hybrid DFT (HSE06) run on TiSi2O6 (C2, No. 5) finished: calculated smallest valence-to-conduction band gap at the same k-point = 6.125 eV
DFT (PBEsol) run on SnGeSi4O12 (C2, No. 5), at 2 GPa finished: longest Si bond length in the first coordination shell = 1.636 Å, (V − V0)/V0 = -5.536 %
PBE+U run on K2MnP2O7 (P-421m, No. 113) finished: cell volume per atom = 16.0 Å^3/atom
LDA+U run on Sb2RuCoO6 (P4mm, No. 99), at 1 GPa finished: magnetization M = 0.34 μ_B/atom
DFT (PBEsol) run on Ge6Si5C (P3m1, No. 156), -2.4% biaxial strain in the (11-20) plane finished: out-of-plane strain ε⊥ for the (11-20) orientation = 1.528 %
PBE+U run on SrCrMnO4 (Pmmn, No. 59) finished: magnetization M = 0.00 μ_B/atom
rVV10 run on ordered Sn0.5Ge0.5S0.25Se0.75 (Pm, No. 6), -1.5% biaxial strain in the (001) plane finished: cell volume per atom = 25.6 Å^3/atom
DFT (r2SCAN) run on Li4OS (P-43m) finished: directionally averaged hole effective mass (harmonic mean) = 1.671 m_0
hybrid DFT (HSE06) run on AlB3N4 (Pmm2) finished: calculated smallest valence-to-conduction band gap at the same k-point = 4.271 eV
HSEsol run on Sc2Fe2N3Cl3 (P-6m2) (remark: not the ground state) finished: magnetization M = 0.76 μ_B/atom
PET-OMat-S+D3(BJ) (machine-learned potential) run on AuBiCl4 (C2/m, No. 12) finished: heat of formation = -0.81 eV/atom
DFT (PBEsol) run on ordered HfSnS3.5Se0.5 (Cm, No. 8), +2% biaxial strain in the (001) plane, other dimensions held finished: E(ε) − E(0) = 5.437 meV atom⁻¹, average of the two in-plane principal stresses (tension taken as positive) = 1.901 GPa
PBE+D3 run on Ag6AsPO8 (P23, No. 195), at 16 GPa finished: cell volume per atom = 12.5 Å^3/atom
r2SCAN+rVV10 run on orthorhombic PdSe2 (Pbca) (remark: without LO-TO splitting) finished: highest Γ-point phonon frequency = 230 cm⁻¹ [observed: highest zone-centre phonon 271.5 cm⁻¹ (orthorhombic puckered pentagonal layered, 300 K, Raman)]
DFT (PBE) run on Fe3CoB4 (Pm, No. 6), +3% uniaxial strain along [010], other dimensions held finished: mean NN distance = 1.976 Å, shortest Co–X distance (X in the first shell) = 2.101 Å, longest Co bond length in the first coordination shell = 2.162 Å
PBE0@PBE run on MgPbO2 (P4mm) finished: calculated smallest valence-to-conduction band gap at the same k-point = 3.830 eV
DFT (PBE) run on cubic perovskite KBiO3 (Pm-3m) finished: lowest optical-branch frequency at the BZ center (negative for an imaginary mode) = 118.0 cm⁻¹
MACE-MPA-0 (machine-learned potential) run on PbCdSSe (P4/mmm, No. 123) finished: cell volume per atom = 25.6 Å^3/atom
DFT (PBEsol) run on K2SeBr6 (Fm-3m, No. 225), +0.5% biaxial strain in the (001) plane (remark: doubtful) finished: directionally averaged hole effective mass (harmonic mean) = 0.956 m_0
DFT (PBEsol) run on Ti2V2CN (C2/m, No. 12), +1% biaxial strain in the (001) plane finished: cell volume per atom = 11.6 Å^3/atom
DFT (PBE) run on Zn3S2Se (P3m1), +2.4% biaxial strain in the (11-20) plane finished: lattice parameter along the a axis = 3.975 Å, c-axis lattice parameter = 9.837 Å, D_calc = 4.271 g cm⁻³, mean NN distance = 2.404 Å, shortest Se–X distance (X in the first shell) = 2.457 Å, longest Se bond length in the first coordination shell = 2.524 Å
HSE06@PBE run on ordered Sn0.5Si0.5O2 (R-3m, No. 166) finished: calculated smallest valence-to-conduction band gap at the same k-point = 3.505 eV
RPBE run on ordered Hf0.75Zr0.25Se2 (P-42m, No. 111) finished: CBM effective mass = 0.43 m_0
PBE+U run on CsMg2V3O10 (P4/mmm, No. 123) finished: heat of formation = -2.33 eV/atom
DFT (PBE) run on Co4Hf4Ge7 (I4/mmm, No. 139), +0.5% biaxial strain in the (001) plane finished: E(ε) − E(0) = 0.841 meV atom⁻¹, average of the two in-plane principal stresses (tension taken as positive) = 1.778 GPa
DFT (PBE) run on Ni3SO6 (R3), -0.75% biaxial strain in the (0001) plane (remark: not the ground state) finished: cell volume per atom = 9.4 Å^3/atom
DFT (PBE) run on Zr4Co4Sb3P (P-43m) (remark: without LO-TO splitting) finished: highest Γ-point phonon frequency = 262 cm⁻¹
DFT (PBEsol) run on Zn2PI (R3m, No. 160), at 1.5 GPa (remark: without LO-TO splitting) finished: highest Γ-point phonon frequency = 358 cm⁻¹
PET-MAD-S 1.6 (machine-learned potential) run on Cs3IBr2 (P-6m2, No. 187) finished: cell volume per atom = 51.5 Å^3/atom
DFT (PBE) run on Ag2InSn (P-6m2, No. 187), +0.75% uniaxial strain along [0001] finished: lattice parameter along the a axis = 3.308 Å, c-axis lattice parameter = 9.369 Å, D_calc = 8.401 g cm⁻³, mean NN distance = 2.999 Å, shortest Ag–X distance (X in the first shell) = 2.977 Å, longest Ag bond length in the first coordination shell = 3.308 Å
PET-OMat-S (machine-learned potential) run on ordered GaP0.25As0.75 (Amm2, No. 38) finished: cell volume per atom = 23.1 Å^3/atom
DFT (PBEsol) run on rutile GeO2 (P42/mnm) (remark: without LO-TO splitting) finished: highest Γ-point phonon frequency = 817 cm⁻¹ [observed: highest zone-centre phonon 873 cm⁻¹ (rutile-type, 300 K, micro-Raman spectroscopy)]